Computed values

1. FrNaHgS2 [I-4m2]: DFT (PBEsol) formation energy -0.8 eV/atom
2. Sn2Se [P63/mmc]: DFT (r2SCAN) density 6.599 g/cm³, mean distance to the nearest neighbour 2.957 Å, lattice constant a 3.775 Å, lattice constant c 12.90 Å, mean distance from the Sn site to its 6 nearest neighbours 3.119 Å
3. AgZn2AlTe4 [I-42m], at 1.5 GPa: hybrid DFT (HSE06) lattice constant a 6.192 Å, lattice constant c 12.11 Å, density 5.550 g/cm³, mean distance to the nearest neighbour 2.634 Å, mean distance from the Zn site to its 4 nearest neighbours 2.646 Å
4. NiAs-type IrSb, uniaxially strained by +1.2% along [1-100]: MACE-MPA-0 (machine-learned potential) energy relative to the unstrained cell 1.441 meV/atom, uniaxial stress, positive in tension 1.950 GPa
5. Sr2PdZnN [P4/mmm]: HSE12 density of states within about 0.2 eV of the Fermi level 0.319 states/eV per atom
6. CsRbAu2Br2F4 [Cm]: DFT (PBEsol) (remark: doubtful) hole mass (harmonic mean over directions) 3.069 m_e
7. LaNi2Al3 [P6/mmm]: DFT-LDA density of states within about 0.2 eV of the Fermi level 0.647 states/eV per atom
8. germanium selenide [I4/m]: rVV10 (remark: without LO-TO splitting) highest zone-center phonon frequency 229 cm-1; vs experiment: GeSe (gamma, hexagonal layered, P63mc): highest zone-centre phonon = 269 cm⁻¹ (Raman spectroscopy)
9. MgLaCuZn [F-43m]: DFT (PBEsol) density of states within about 0.2 eV of the Fermi level 0.488 states/eV per atom, mean Fermi velocity 4.402 10⁵ m/s, shear modulus (Hill average) 25.92 GPa, Young's modulus (Hill average) 68.41 GPa, elastic constant C11 98.54 GPa, elastic constant C12 45.74 GPa
10. Ga2TeS [P63mc]: DFT-LDA (remark: doubtful) mean electron effective mass 0.16 m_e
11. VCoSi [P-62m]: MACE-MPA-0 (machine-learned potential) elastic constant C44 144.8 GPa, Poisson's ratio (Hill average) 0.309, longitudinal speed of sound in a polycrystal 7.024 km/s, transverse speed of sound in a polycrystal 3.691 km/s, elastic Debye temperature 536.6 K
12. body-centered cubic vanadium: PBEsol+DMFT largest lasting moment of a d shell in the paramagnet 0.314 μB, largest instantaneous moment of a d shell 1.914 μB, mass enhancement of the quasiparticles 1.331
13. L10 NiPt: DFT (PBEsol) formation energy -0.1 eV/atom; vs experiment: Pt0.5Ni0.5 (alloy, Fm-3m): formation enthalpy = -9.264 kJ/mol (298 K, solid solution, from solid Pt and Ni)
14. Sr4SeTe3 [Cmmm]: WC volume 35 Å³/atom
15. germanium tetrachloride [I-42m]: rVV10 (remark: without LO-TO splitting) highest zone-center phonon frequency 405 cm-1
16. SrCaMgSe3 [C2/c]: hybrid DFT (HSE06) lattice constant a 7.284 Å, lattice constant b 12.50 Å, lattice constant c 7.276 Å, density 4.162 g/cm³, mean distance to the nearest neighbour 2.852 Å, β of the conventional cell 110.4 °